Computed values

When Ba3SrBi2O (space group Immm) is calculated with r²SCAN, the formation energy is -1.72 eV atom⁻¹.
We ran BEEF-vdW on NiCo5 (space group P2/m) (remark: doubtful: it includes the strain energy of another functional's geometry) and found that its formation energy is 0.02 eV atom⁻¹.
When strontium metatantalate (SrTa2O6) (space group P4/mmm) is calculated with PBEsol, the formation energy is -3.07 eV atom⁻¹.
When YNaSSe (space group Cmmm) is calculated with r²SCAN-L, the formation energy is -1.89 eV atom⁻¹.
When YSnN2 (space group R-3m) is calculated with HSE06, the formation energy is -0.36 eV atom⁻¹.
As measured, LaAsO4 (P21/c) has a formation enthalpy of -1556.9 kJ/mol (298 K). When lanthanum orthoarsenate (LaAsO4) (space group I41/amd) is calculated with WC, the formation energy is -2.28 eV atom⁻¹.
When Cd7S2Te5 (space group R3m) is calculated with LDA, the formation energy is -0.42 eV atom⁻¹.
Experimentally, Ca2SiO4 (P21/c) has a formation enthalpy of -2308 kJ/mol (powder, 298 K, high-temperature oxide melt solution calorimetry). We ran PBEsol on Ca2SiO4 (space group Fddd) and found that its formation energy is -3.13 eV atom⁻¹.